Ta4CN3 (space group Fmm2)
functional: PET-MAD-S 1.6 (machine-learned potential)
GH: 209.7 GPa
isotropic Young's modulus in the Voigt–Reuss–Hill (VRH) scheme: 496.8 GPa
maximum phonon frequency at Γ (simulation cell): 642.0 cm⁻¹
enthalpy of mixing ΔH_mix from the P-6m2 end members TaC and TaN: -90.72 meV per atom

niobium(III) nitride (space group I41md)
functional: SevenNet-0 (machine-learned potential)
GH: 144.2 GPa
isotropic Young's modulus in the Voigt–Reuss–Hill (VRH) scheme: 374.5 GPa
elastic constant C11: 558.5 GPa
elastic constant C12: 214.7 GPa
elastic constant C13: 195.2 GPa
elastic constant C33: 470.6 GPa
observed: NbN (hexagonal epsilon, P63/mmc): shear modulus = 201 GPa (ceramic, 300 K, ultrasonic measurements); NbN (hexagonal): Young's modulus = 480 GPa

Ta2NbGe6 (space group C222)
functional: PET-OMAD-S (machine-learned potential)
GH: 105.4 GPa
isotropic Young's modulus in the Voigt–Reuss–Hill (VRH) scheme: 257.6 GPa

Ti2RuAl (space group P4/mmm)
functional: MACE-MPA-0 (machine-learned potential)
GH: 47.23 GPa
isotropic Young's modulus in the Voigt–Reuss–Hill (VRH) scheme: 126.0 GPa
elastic constant C11: 178.1 GPa
elastic constant C12: 126.8 GPa
elastic constant C13: 102.5 GPa
elastic constant C33: 137.9 GPa

BiSbSe3 (space group R3m)
functional: PET-OMat-S+D3(BJ) (machine-learned potential)
GH: 19.35 GPa
isotropic Young's modulus in the Voigt–Reuss–Hill (VRH) scheme: 49.84 GPa
elastic constant C11: 76.98 GPa
elastic constant C12: 24.88 GPa
elastic constant C13: 26.59 GPa
elastic constant C33: 49.67 GPa

AuCuSnBi (space group P3m1)
functional: PET-OMAD-S (machine-learned potential)
GH: 23.88 GPa
isotropic Young's modulus in the Voigt–Reuss–Hill (VRH) scheme: 65.14 GPa
elastic constant C11: 103.8 GPa
elastic constant C12: 66.81 GPa
elastic constant C13: 61.41 GPa
elastic constant C33: 132.5 GPa

ScSi2TaO8 (space group I-4m2)
functional: PBE
GH: 105.2 GPa
isotropic Young's modulus in the Voigt–Reuss–Hill (VRH) scheme: 271.5 GPa
elastic constant C11: 390.9 GPa
elastic constant C12: 69.56 GPa

Cs4Sn3PbI12 (space group Im-3m)
functional: PET-MAD-S 1.6 (machine-learned potential)
GH: 7.71 GPa
isotropic Young's modulus in the Voigt–Reuss–Hill (VRH) scheme: 19.81 GPa
maximum phonon frequency at Γ (simulation cell): 126.8 cm⁻¹

W (space group Im-3m)
functional: SevenNet-l3i5 (machine-learned potential)
GH: 90.49 GPa
isotropic Young's modulus in the Voigt–Reuss–Hill (VRH) scheme: 248.2 GPa
elastic constant C11: 455.5 GPa
elastic constant C12: 254.6 GPa
elastic constant C44: 84.38 GPa
observed: shear modulus = 160.2 GPa (295 K, Voigt-Reuss-Hill average of ultrasonic elastic constants), Young's modulus = 411 GPa (bcc), C11 = 502 GPa (single crystal, 298 K), C12 = 198 GPa (bcc, single crystal, 298 K), C44 = 151.4 GPa (bcc, single crystal, 298 K)

Si5C3 (space group P-43m)
functional: LDA
remark: doubtful
GH: 116.8 GPa
isotropic Young's modulus in the Voigt–Reuss–Hill (VRH) scheme: 285.2 GPa
Poisson's ratio (Voigt–Reuss–Hill average): 0.221
empirical Vickers hardness estimate: 17.63 GPa
aggregate compressional wave velocity VP: 10.49 km s⁻¹
S-wave velocity of the polycrystalline material: 6.276 km s⁻¹

MnFePdNi (space group Ama2)
functional: PET-OMat-S (machine-learned potential)
GH: 24.72 GPa
isotropic Young's modulus in the Voigt–Reuss–Hill (VRH) scheme: 70.29 GPa

HfSiO4 (space group I41/amd)
functional: SevenNet-0 (machine-learned potential)
GH: 98.83 GPa
isotropic Young's modulus in the Voigt–Reuss–Hill (VRH) scheme: 256.6 GPa
elastic constant C11: 386.9 GPa
elastic constant C12: 74.15 GPa
elastic constant C13: 138.3 GPa
elastic constant C33: 451.3 GPa
observed: Young's modulus = 297 GPa (powder, nanoindentation)

Al5InAs5P (space group Cm)
functional: GFN1-xTB (tight binding)
GH: 25.26 GPa
isotropic Young's modulus in the Voigt–Reuss–Hill (VRH) scheme: 67.19 GPa
maximum phonon frequency at Γ (simulation cell): 430.1 cm⁻¹
enthalpy of mixing ΔH_mix from the Cm end members Al5InP6 and Al5InAs6: -15.46 meV per atom

mercury(II) telluride (space group F-43m)
functional: r2SCAN
GH: 13.53 GPa
isotropic Young's modulus in the Voigt–Reuss–Hill (VRH) scheme: 36.50 GPa
elastic constant C11: 50.13 GPa
elastic constant C12: 35.04 GPa
elastic constant C44: 20.01 GPa
Poisson's ratio (Voigt–Reuss–Hill average): 0.348
observed: shear modulus = 14.6 GPa (290 K, Hill average from single-crystal stiffnesses), Young's modulus = 39.4 GPa (290 K, Hill average from single-crystal stiffnesses), C11 = 54.8 GPa (zincblende, 290 K), C12 = 36.6 GPa (cubic), C44 = 20.4 GPa (single crystal, 290 K), Poisson's ratio = 0.344 (isotropic average of measured elastic constants)

Ru2HgSi (space group P4/mmm)
functional: PET-OMat-S (machine-learned potential)
GH: 67.06 GPa
isotropic Young's modulus in the Voigt–Reuss–Hill (VRH) scheme: 177.8 GPa
elastic constant C11: 295.2 GPa
elastic constant C12: 124.4 GPa
elastic constant C13: 123.0 GPa
elastic constant C33: 217.6 GPa

B1 scandium(III) nitride
functional: PET-MAD-S 1.6 (machine-learned potential)
GH: 171.0 GPa
isotropic Young's modulus in the Voigt–Reuss–Hill (VRH) scheme: 400.2 GPa
elastic constant C11: 423.3 GPa
elastic constant C12: 91.72 GPa
elastic constant C44: 174.6 GPa
Poisson's ratio (Voigt–Reuss–Hill average): 0.170